DFT results

* beta-N4Si3: BLYP calculated largest Eg near the Fermi energy 4.381 eV, calculated energy separation between the highest filled and lowest empty states 4.381 eV; vs lab value: N4Si3 (amorphous): band gap = 5.0 eV (approximate value)
* S4SnTi in P-3m1, Sb_{Ti} center, site fraction 1/4: PBE calculated largest Eg near the Fermi energy 0.202 eV, calculated energy separation between the highest filled and lowest empty states 0.000 eV
* S4TiZr in P-3m1: HSE03 calculated largest Eg near the Fermi energy 0.825 eV, calculated energy separation between the highest filled and lowest empty states 0.825 eV
* Br3Cs2I3Nb2 in Amm2, Cl_{I} center (5-fold site), site fraction 1/9: LDA calculated largest Eg near the Fermi energy 0.697 eV, calculated energy separation between the highest filled and lowest empty states 0.697 eV
* kyawthuite (BiSbO4) in C2/c: HSE06@PBE calculated largest Eg near the Fermi energy 4.317 eV, calculated energy separation between the highest filled and lowest empty states 4.317 eV
* GeSe in Pnma, V_{Se}⁰ center, 32-atom simulation cell, +2% equibiaxial strain parallel to (100): PBE calculated largest Eg near the Fermi energy 0.574 eV, calculated energy separation between the highest filled and lowest empty states 0.574 eV; vs lab value: undoped GeSe (Pnma): band gap = 1.0 eV (single crystal, optical absorption)
* CuORb in I4/mmm: PBE0 calculated largest Eg near the Fermi energy 3.548 eV, calculated energy separation between the highest filled and lowest empty states 3.548 eV
* Pt2S3Se3Sn in P3m1, V_{Pt}⁰ center (next to 6 S), calculated in a cell of 36 atoms: B3LYP (remark: doubtful: the k-mesh, or the interpolation on it, may be too coarse) calculated largest Eg near the Fermi energy 0.580 eV, calculated energy separation between the highest filled and lowest empty states 0.580 eV
* ilmenite-type LiO3Ta: HSE06@PBE calculated largest Eg near the Fermi energy 6.224 eV, calculated energy separation between the highest filled and lowest empty states 6.224 eV; vs lab value: LiO3Ta (R3c): band gap = 4.7 eV
* Al3As2GaP2 in Pm: HSE06@PBE calculated largest Eg near the Fermi energy 2.135 eV, calculated energy separation between the highest filled and lowest empty states 2.135 eV
* Cd7HgSe6Te2 in Amm2, neutral Se vacancy (site 4 of 4), 32-atom cell: PBE calculated largest Eg near the Fermi energy 0.831 eV, calculated energy separation between the highest filled and lowest empty states 0.831 eV
* In2AlN3 in Imm2: HSE06@PBE calculated largest Eg near the Fermi energy 1.570 eV, calculated energy separation between the highest filled and lowest empty states 1.570 eV
* alpha-B in R-3m, neutral He interstitial, 48-atom cell: r²SCAN calculated largest Eg near the Fermi energy 1.555 eV, calculated energy separation between the highest filled and lowest empty states 1.555 eV; vs lab value: undoped B (phase not stated): band gap = 1.56 eV (indirect, extrapolated to 0 K, optical absorption)
* W2SSe3 in P3m1, neutral Se vacancy (site 3 of 3), 24-atom cell: HSE06@PBE calculated largest Eg near the Fermi energy 1.110 eV, calculated energy separation between the highest filled and lowest empty states 1.110 eV
* LaBi2O4Cl in P4/mmm: PBEsol calculated largest Eg near the Fermi energy 1.162 eV, calculated energy separation between the highest filled and lowest empty states 1.162 eV; vs lab value: LaBi2O4Cl (P21/c): band gap = 2.79 eV (powder, optical absorption edge)
* CuAu-type CuInSe2: HSE06 calculated largest Eg near the Fermi energy 0.694 eV, calculated energy separation between the highest filled and lowest empty states 0.694 eV; vs lab value: CuInSe2 (I-42d): band gap = 1.04 eV (298 K)
* LuAl3O6 in R3: mBJ calculated largest Eg near the Fermi energy 6.915 eV, calculated energy separation between the highest filled and lowest empty states 6.915 eV
* cubic CeO2: PBE0 calculated largest Eg near the Fermi energy 4.358 eV, calculated energy separation between the highest filled and lowest empty states 4.358 eV; vs lab value: band gap = 3.2 eV (fluorite, single crystal, UV-visible absorption)
* rhombohedral AlLaO3, Y_{La} center, site fraction 1/8: PBEsol calculated largest Eg near the Fermi energy 4.086 eV, calculated energy separation between the highest filled and lowest empty states 4.086 eV; vs lab value: undoped AlLaO3 (perovskite, R-3c): band gap = 5.6 eV
* Zr3N4 in I41/amd: HSEsol calculated largest Eg near the Fermi energy 1.544 eV, calculated energy separation between the highest filled and lowest empty states 1.544 eV; vs lab value: Zr3N4 (cubic Th3P4 type, I-43d): band gap = 1.6 eV (direct; spectroscopy combined with theory, soft X-ray spectroscopy)
* Al2AsSb in P1, Se_{As} center (site 3 of 3), site fraction 1/6: B3LYP calculated largest Eg near the Fermi energy 0.726 eV, calculated energy separation between the highest filled and lowest empty states 0.000 eV
* GeO8Si2Sn in Pm, F_{O} center (site 4 of 8), 12.5% F-doped: SCAN calculated largest Eg near the Fermi energy 1.376 eV, calculated energy separation between the highest filled and lowest empty states 0.000 eV
* I4PbSn in R-3m, Te_{I} center (next to 3 Pb), 25% Te-doped: r2SCAN+rVV10 calculated largest Eg near the Fermi energy 1.514 eV, calculated energy separation between the highest filled and lowest empty states 0.000 eV
* Ge3N8Si3 in P-6, C_{N} center (next to 3 Si), site fraction 1/16: HSE06@PBE calculated largest Eg near the Fermi energy 1.905 eV, calculated energy separation between the highest filled and lowest empty states 1.905 eV, total spin magnetic moment of the cell 1 Bohr magnetons, maximum local spin moment 0.231 Bohr magnetons